We ran r2SCAN meta-GGA on WBe8Si7As12P4 (P1) and found that its theoretical band gap is 0.51 eV.
Measurements on Ag2BiO3 (Pnn2) find a band gap of 1.25 eV (orthorhombic Pnn2, ceramic, spectroscopic ellipsometry). When Ag2BiO3 (Pnn2) is calculated with HSE06 hybrid DFT, the theoretical band gap is 1.58 eV.
We ran HSE06 hybrid DFT on NaC3ON3 (Pbca) and found that its theoretical band gap is 3.70 eV.
When Pb3TiO5 (P21/m) is calculated with DD-RSH-CAM with spin-orbit coupling, the theoretical band gap is 3.14 eV.
We ran G0W0 with spin-orbit coupling on MgSbF5 (C2/c) and found that its theoretical band gap is 8.05 eV.
We ran HSE06 hybrid DFT on Mg2VN3 (Cc) and found that its theoretical band gap is 2.74 eV.
When RbBaPO4 (rubidium barium orthophosphate) (Pnma) is calculated with HSE06 hybrid DFT, the theoretical band gap is 6.97 eV.
When SrCaSn (Pnma) is calculated with r2SCAN meta-GGA, the theoretical band gap is 0.59 eV.
When Ag16In8B8OS31 (P1) is calculated with HSE06 hybrid DFT, the theoretical band gap is 2.01 eV.
We ran HSE06 hybrid DFT on Pt7RuN16 (R-3) and found that its theoretical band gap is 0.00 eV.
We ran HSE06 hybrid DFT on Sr16Al24O48TeSe3 (F-43m) and found that its theoretical band gap is 3.88 eV.
We ran r2SCAN+D4 on Hf3Te2 (I4/mmm) and found that its theoretical band gap is 0.00 eV.
Measurements on Sr3Al2O6 (Pa-3) find a band gap of 6.3 eV. When Sr3Al2O6 (tristrontium aluminate) (R3c) is calculated with r2SCAN meta-GGA, the theoretical band gap is 4.19 eV.
We ran HSE06 hybrid DFT on HfMo2O8 (hafnium molybdate) (P-31c) and found that its theoretical band gap is 4.71 eV.
Experimentally, LiTaO3 (R3c) has a band gap of 4.8 eV. We ran HSE06 hybrid DFT on LiTaO3 (lithium metatantalate) (Pnma) and found that its theoretical band gap is 4.27 eV.
We ran r2SCAN meta-GGA on Nd3Cu4Ge4 (Immm) (remark: 4f levels left out) and found that its theoretical band gap is 0.00 eV.
We ran HSE06 hybrid DFT on Bi3InTe6 (R-3m) and found that its theoretical band gap is 0.00 eV.
When Ho4Pd10Ga21 (C2/m) is calculated with r2SCAN meta-GGA (remark: 4f levels left out), the theoretical band gap is 0.00 eV.
When Lu2MoO6 (C2/c) is calculated with r2SCAN meta-GGA, the theoretical band gap is 2.05 eV.
When BiMg4Al3Cr4S16 (P2/m) is calculated with HSE06 hybrid DFT, the theoretical band gap is 1.60 eV.
We ran r2SCAN+rVV10 on Sc5Te8 (C2/m) and found that its theoretical band gap is 0.00 eV.
When AlSbO3 (R3m) is calculated with HSE06 hybrid DFT, the theoretical band gap is 4.26 eV.
We ran r2SCAN meta-GGA on La27MnIr17 (P1) and found that its theoretical band gap is 0.00 eV.
When Sm3Au3Sb4 (I-43d) is calculated with r2SCANh (remark: 4f levels left out), the theoretical band gap is 1.07 eV.